Simulation summary

Within r²SCAN + spin-orbit coupling, CsAgPtF$_6$ (No. 149) is found to have a r2SCAN gap with the coupling of 2.69 eV.
Ba$_2$ZnTeO$_6$ (No. 225) was studied in hybrid DFT (HSE06), where its computed least direct gap equals 2.62 eV, its computed band gap with spin-orbit coupling equals 2.62 eV and its computed least direct gap with spin-orbit coupling equals 2.62 eV. Experiment gives Ba2ZnTeO6 (12-layer polytype, R-3m) a band gap of 3.52 eV (powder, UV-visible absorption).
Ca$_2$NiPdZn (No. 44) was studied in DFT (r2SCAN), where its unscreened plasma energy of free electrons equals 4.89 eV, its least unscreened plasma energy over polarisations equals 4.21 eV, its lowest plasmon equals 7.55 eV, its plasmonic quality −ε1/ε2 at 633 nm equals 0.46, its sunlight absorbed by an opaque piece equals 39 % and its daylight through a 10 nm film equals 36 %.
Within DFT (r2SCAN), the 119Sn Mössbauer spectrum of Au5SnSi (P4/mmm) is found to have an isomer shift against CaSnO3 or SnO2 (Sn) of 2.32 mm/s, a quadrupole splitting (Sn) of 0.25 mm/s, a field gradient Vzz (Sn) of -3.01 ×10²¹ V/m² and a field gradient's asymmetry (Sn) of 0.00.
Sc$_3$NiAl$_2$C (No. 227) was studied in DFT (r2SCAN), where its computed band gap equals 0.00 eV.
Within DFT (r2SCAN), Sr$_2$Mg$_4$AgAu$_3$ (No. 115) is found to have a reflectance (450 nm) of 76 %, a reflectance (550 nm) of 76 %, a reflectance (633 nm) of 77 % and a reflectance (650 nm) of 77 %.
Within DFT (r2SCAN), NbMoNi$_{14}$ (No. 123) is found to have a quadrupole coupling size (Mo) of 0.833 MHz and a highest NQR line (Mo) of 0.250 MHz.
Zr2ON2 (P1) was studied in r²SCAN shifted to the HSE06 gap, where its onset of direct absorption at 1 per μm equals 3.21 eV, its computed onset above band gap equals 0.56 eV, its onset of direct absorption at 10 per μm equals 3.84 eV, its direct absorption at 589 nm equals 0.00 per μm and its efficiency of an ideal solar cell 0.5 μm thick by direct absorption equals 3.2 %.
Within DFT (r2SCAN), AgSbSiO$_5$ (No. 52) is found to have a hole mass (along c) of 7.0 m_e and a hole mass (along a) of 28 m_e.
Within DFT (r2SCAN), Nb$_2$V$_4$Ga$_3$C$_3$ (No. 15) is found to have a volume of 12.6 Å³/atom.
Within r²SCAN+rVV10, SbTe (No. 44) is found to have a mean Bader basin volume (Sb) of 29.4 Å³ and a mean Bader basin volume (Te) of 38.0 Å³.
Y$_{10}$RuZn$_3$ (No. 194) was studied in DFT (r2SCAN), where its quadrupole coupling size (Zn) equals 9.28 MHz and its highest NQR line (Zn) equals 2.60 MHz.
Cu2ZnSiS4 (Pc) was studied in DFT (r2SCAN), where its gap slope with pressure equals 63.9 meV/GPa, its computed gap slope with log volume equals -5.49 eV, its computed least direct gap slope with log volume equals -5.49 eV and its hydrostatic bulk modulus equals 85.9 GPa.
Within r²SCAN+U shifted to the HSE06 gap, Ca$_4$Mn$_2$O$_7$ (No. 64) is found to have a refractive index at long wavelengths of 1.99, an electronic permittivity of 3.96, a refractive index at 589 nm of 2.04, a birefringence at long wavelengths of 0.084, a birefringence at 589 nm of 0.090 and a Abbe number of 26.
Y2Pd4AlGe3 (P-4m2) was studied in DFT (r2SCAN), where its mean Bader charge (Y) equals 1.78 e, its mean Bader charge (Pd) equals -1.17 e, its mean Bader charge (Al) equals 1.64 e and its mean Bader charge (Ge) equals -0.17 e.
Within r²SCAN+rVV10, C$_{19}$H$_{16}$O$_2$ (No. 2) is found to have a bulk modulus of 12 GPa.
Cs2Na3TlO4 (P21/c) was studied in DFT (r2SCAN), where its elastic constant (C11) equals 64.9 GPa, its elastic constant (C12) equals 29.3 GPa, its elastic constant (C13) equals 26.7 GPa, its elastic constant (C22) equals 51.9 GPa, its elastic constant (C23) equals 31.5 GPa and its elastic constant (C33) equals 69.0 GPa.
Within DFT (r2SCAN), Sc$_4$TaCo$_5$ (No. 123) is found to have a largest spin moment within a sphere of 1.39 μB.
Hg$_2$InBr (No. 63) was studied in r²SCAN+rVV10, where its colour CIELAB (L*) equals 79, its colour CIELAB (a*) equals -3, its colour CIELAB (b*) equals -2 and its colour CIELAB (C*) equals 3.
CsSiHTeSe (No. 8) was studied in r²SCAN+rVV10, where its nearest neighbours (Si–H) equals 1.49 Å, its nearest neighbours (Si–Se) equals 2.17 Å, its nearest neighbours (Si–Te) equals 2.59 Å and its nearest neighbours (Cs–H) equals 2.99 Å.
HfGaAl (No. 74) was studied in DFT (r2SCAN), where its electrons per atom (filled shells, Hf 5d) equals 3.2, its band centre from the Fermi level (filled shells, Hf 5d) equals -2.14 eV, its electrons per atom (filled shells, Ga 4s) equals 0.9, its band centre from the Fermi level (filled shells, Ga 4s) equals -7.67 eV, its electrons per atom (filled shells, Ga 4p) equals 2.3 and its band centre from the Fermi level (filled shells, Ga 4p) equals -4.36 eV.
Within DFT (r2SCAN), Pd6ZnSb (P4/mmm) is found to have a reflectance (450 nm) of 63 %, a reflectance (550 nm) of 64 %, a reflectance (633 nm) of 67 % and a reflectance (650 nm) of 67 %.
HfMn$_3$ (No. 156) was studied in DFT (r2SCAN), where its nearest neighbours (Mn–Mn) equals 2.49 Å and its nearest neighbours (Hf–Mn) equals 2.94 Å.
TiCuGeSi (No. 129) was studied in DFT (r2SCAN) (remark: metallic, and in good metals electrons carry most of the heat), where its electronic thermal conductivity by Wiedemann Franz at 300 K equals 29 W/(m K), its bulk over shear modulus equals 1.56, its longitudinal sound speed equals 6.35 km/s, its transverse sound speed equals 3.73 km/s, its mean sound speed equals 4.14 km/s, its Debye temperature equals 509 K and its minimum lattice thermal conductivity equals 1.3 W/(m K).